Simulation summary

Q: What does PBE give for Pb4C3Ge (P-43m, cubic) (+0.75% uniaxial strain along [110])?
A: The density is 8.694 g/cm³, the mean distance to the nearest neighbour is 2.414 Å, the shortest distance from Ge to its first shell of neighbours is 2.615 Å, the longest distance from Ge to its first shell of neighbours is 2.618 Å and the mean transverse strain is -0.200 %.

Task: estimate the PBE result for cubic Ba2BiTaO6 (Fm-3m, cubic) (-2% uniaxial strain along [001]).
Answer: density 7.820 g/cm³, mean distance to the nearest neighbour 2.233 Å, shortest distance from O to its first shell of neighbours 1.975 Å, longest distance from O to its first shell of neighbours 2.009 Å and mean transverse strain 0.432 %

Task: estimate the r2SCAN result for Zr3GeO8 (Pmmm, orthorhombic).
Answer: density 5.429 g/cm³, mean distance to the nearest neighbour 2.023 Å, lattice constant a 3.174 Å, lattice constant b 6.715 Å, lattice constant c 6.807 Å and mean distance from the Zr site to its 6 nearest neighbours 2.088 Å

Task: estimate the PBEsol result for Fe2MnPd3Ni2 (Amm2, orthorhombic) (remark: not the ground state).
Answer: density 9.823 g/cm³, mean distance to the nearest neighbour 2.545 Å, lattice constant a 3.722 Å, lattice constant b 7.493 Å, lattice constant c 7.314 Å and mean distance from the Mn site to its 12 nearest neighbours 2.647 Å

Q: What does PBE give for potassium tantalate (KTaO3) (Pm-3m, cubic) (+2% biaxial strain in the (001) plane)?
A: The density is 6.589 g/cm³, the mean distance to the nearest neighbour is 2.196 Å, the shortest distance from Ta to its first shell of neighbours is 2.000 Å, the longest distance from Ta to its first shell of neighbours is 2.055 Å and the strain normal to the (001) plane is -0.684 %.
Experimentally, unstrained KTaO3 (cubic perovskite, Pm-3m) has a density of 7.022 g/cm³ (calculated from crystal structure).

Q: What does PBEsol give for Ga3As2Sb (C2221)?
A: The density is 5.425 g/cm³, the mean distance to the nearest neighbour is 2.487 Å, the lattice constant a is 5.818 Å, the lattice constant b is 17.39 Å and the lattice constant c is 5.816 Å.

Task: estimate the r2SCAN result for lanthanum scandate (LaScO3) (R-3c, rhombohedral).
Answer: density 5.793 g/cm³, mean distance to the nearest neighbour 2.145 Å, lattice constant a 5.765 Å, lattice constant c 13.86 Å and mean distance from the La site to its 3 nearest neighbours 2.365 Å
As measured, LaScO3 (perovskite, Pnma) has a density of 5.786 g/cm³ (from unit-cell volume).

Task: estimate the PBEsol result for HfNb2TiSi8 (Amm2, orthorhombic).
Answer: density 5.938 g/cm³, mean distance to the nearest neighbour 2.513 Å, lattice constant a 7.195 Å, lattice constant b 3.569 Å, lattice constant c 13.87 Å and mean distance from the Nb site to its 10 nearest neighbours 2.705 Å

Task: estimate the PBE result for antiperovskite La3AlC (+3% biaxial strain in the (001) plane).
Answer: density 5.152 g/cm³, mean distance to the nearest neighbour 2.836 Å, shortest distance from C to its first shell of neighbours 2.558 Å, longest distance from C to its first shell of neighbours 2.679 Å and strain normal to the (001) plane -1.680 %

Task: estimate the PBEsol result for Zr2P2S (P63/mmc, hexagonal).
Answer: density 4.525 g/cm³, mean distance to the nearest neighbour 2.622 Å, lattice constant a 4.338 Å, lattice constant c 12.45 Å and mean distance from the P site to its 4 nearest neighbours 2.531 Å

Task: estimate the rev-vdW-DF2 result for Ti2CTe2 (I4/mmm, tetragonal).
Answer: density 5.404 g/cm³, mean distance to the nearest neighbour 2.380 Å, lattice constant a 4.133 Å, lattice constant c 13.06 Å and mean distance from the Ti site to its 2 nearest neighbours 2.067 Å

Task: estimate the PBEsol result for Nb3C2 (P63/mmc, hexagonal).
Answer: density 7.676 g/cm³, mean distance to the nearest neighbour 2.160 Å, lattice constant a 3.132 Å, lattice constant c 15.42 Å and mean distance from the Nb site to its first shell of neighbours 2.192 Å

Q: What does PBEsol give for Fe2CoMn (P2/m, monoclinic)?
A: The density is 8.681 g/cm³, the mean distance to the nearest neighbour is 2.405 Å, the lattice constant a is 2.408 Å, the lattice constant b is 3.937 Å, the lattice constant c is 4.622 Å and the β of the conventional cell is 100.0 °.

Q: What does PBE give for BiGaN2 (P3m1, trigonal)?
A: The density is 7.732 g/cm³, the mean distance to the nearest neighbour is 2.079 Å, the lattice constant a is 3.366 Å, the lattice constant c is 6.714 Å and the mean distance from the Bi site to its 4 nearest neighbours is 2.468 Å.

Q: What does r2SCAN give for Sc2RuFeO6 (C2/m)?
A: The density is 4.773 g/cm³, the mean distance to the nearest neighbour is 1.956 Å, the lattice constant a is 6.064 Å, the lattice constant b is 5.107 Å, the lattice constant c is 7.705 Å and the β of the conventional cell is 91.50 °.

Task: estimate the r2SCAN result for PbSn (R-3m) (started as CuPt type).
Answer: density 9.200 g/cm³, mean distance to the nearest neighbour 3.443 Å, lattice constant a 3.443 Å, lattice constant c 17.19 Å and shortest distance from Pb to another atom 3.443 Å

Task: estimate the PBE result for V4ZnC3 (P63/mmc, hexagonal).
Answer: density 5.989 g/cm³, mean distance to the nearest neighbour 2.124 Å, lattice constant a 2.929 Å, lattice constant c 22.77 Å and mean distance from the Zn site to its 12 nearest neighbours 2.842 Å

Q: What does PBEsol give for rock salt erbium antimonide?
A: The density is 8.333 g/cm³, the mean distance to the nearest neighbour is 3.065 Å, the lattice constant a is 6.130 Å and the mean distance from the Sb site to its 6 nearest neighbours is 3.065 Å.
Experimentally, it has a = 6.11 Å (NaCl type).

Q: What does PBEsol give for InSbSeTe2 (Cm, monoclinic)?
A: The density is 6.369 g/cm³, the mean distance to the nearest neighbour is 2.787 Å, the lattice constant a is 19.52 Å, the lattice constant b is 4.252 Å, the lattice constant c is 7.186 Å and the β of the conventional cell is 93.69 °.

Task: estimate the PBEsol result for CrNbCSi (R3m, rhombohedral).
Answer: density 6.300 g/cm³, mean distance to the nearest neighbour 2.163 Å, lattice constant a 2.969 Å, lattice constant c 19.16 Å and mean distance from the Cr site to its 3 nearest neighbours 1.944 Å

Task: estimate the PBE+D3(BJ) result for ZrSnO4 (P-3m1, trigonal).
Answer: density 5.488 g/cm³, mean distance to the nearest neighbour 2.111 Å, lattice constant a 3.234 Å, lattice constant c 9.151 Å and mean distance from the Sn site to its 6 nearest neighbours 2.116 Å

Task: estimate the PBEsol result for molybdenum triselenide (MoSe3) (Pm-3m, cubic).
Answer: density 4.744 g/cm³, mean distance to the nearest neighbour 2.442 Å, lattice constant a 4.884 Å and mean distance from the Se site to its 2 nearest neighbours 2.442 Å

Q: What does PBE give for ZrSiGe2 (Cm, monoclinic)?
A: The density is 5.412 g/cm³, the mean distance to the nearest neighbour is 2.583 Å, the lattice constant a is 16.18 Å, the lattice constant b is 3.734 Å, the lattice constant c is 10.63 Å and the β of the conventional cell is 130.7 °.

Q: What does rev-vdW-DF2 give for manganese phosphorus triselenide (MnPSe3) (R-3, rhombohedral) (remark: not the ground state)?
A: The density is 4.754 g/cm³, the mean distance to the nearest neighbour is 2.326 Å, the lattice constant a is 6.308 Å, the lattice constant c is 19.63 Å and the mean distance from the Mn site to its 6 nearest neighbours is 2.662 Å.
When it is measured, a = 6.38 Å.

Task: estimate the PBEsol result for AlTaO4 (I41/amd).
Answer: density 7.118 g/cm³, mean distance to the nearest neighbour 1.779 Å, lattice constant a 6.398 Å, lattice constant c 6.199 Å and mean distance from the Al site to its 4 nearest neighbours 1.733 Å
Experimentally, AlTaO4 (alumotantite, Pbcn) has a density of 7.47 g/cm³.

Task: estimate the PBEsol result for delafossite copper aluminum oxide (R-3m, rhombohedral).
Answer: density 5.135 g/cm³, mean distance to the nearest neighbour 1.865 Å, lattice constant a 2.850 Å, lattice constant c 16.90 Å and mean distance from the Al site to its 6 nearest neighbours 1.908 Å
As measured, CuAlO2 (R-3m) has a density of 5.104 g/cm³ (rhombohedral, X-ray) and a = 2.856, c = 16.94 Å (295 K, powder X-ray diffraction).

Task: estimate the LDA result for CdBeV4O8 (F-43m, cubic).
Answer: density 5.715 g/cm³, mean distance to the nearest neighbour 1.869 Å, lattice constant a 8.076 Å and mean distance from the Be site to its 4 nearest neighbours 1.664 Å

Q: What does LDA give for AgLi (P4/mmm, tetragonal)?
A: The density is 6.726 g/cm³, the mean distance to the nearest neighbour is 2.641 Å, the lattice constant a is 3.080 Å, the lattice constant c is 2.987 Å and the mean distance from the Li site to its 12 nearest neighbours is 2.772 Å.
Experimentally, AgLi (CsCl type, Pm-3m) has a density of 5.99 g/cm³.

Q: What does PBE give for Ir3Ni2Si10 (I4/mmm)?
A: The density is 7.335 g/cm³, the mean distance to the nearest neighbour is 2.407 Å, the lattice constant a is 3.963 Å, the lattice constant c is 28.10 Å and the mean distance from the Ir site to its 8 nearest neighbours is 2.465 Å.

Task: estimate the PBE result for cubic aluminum phosphide (+0.75% biaxial strain in the (001) plane).
Answer: density 2.288 g/cm³, mean distance to the nearest neighbour 2.391 Å, shortest distance from Al to its first shell of neighbours 2.391 Å, longest distance from Al to its first shell of neighbours 2.391 Å and strain normal to the (001) plane -0.735 %
Measurements on unstrained AlP (cubic, F-43m) find a density of 2.4 g/cm³ (300 K).

Task: estimate the PBE result for Na3H6TaO7 (R3, rhombohedral).
Answer: density 3.469 g/cm³, mean distance to the nearest neighbour 1.474 Å, lattice constant a 8.759 Å, lattice constant c 7.954 Å and mean distance from the Ta site to its 4 nearest neighbours 1.876 Å

Task: estimate the PBEsol result for PtNiCo2 (P4mm, tetragonal).
Answer: density 13.13 g/cm³, mean distance to the nearest neighbour 2.438 Å, lattice constant a 2.929 Å, lattice constant c 5.476 Å and mean distance from the Co site to its 10 nearest neighbours 2.497 Å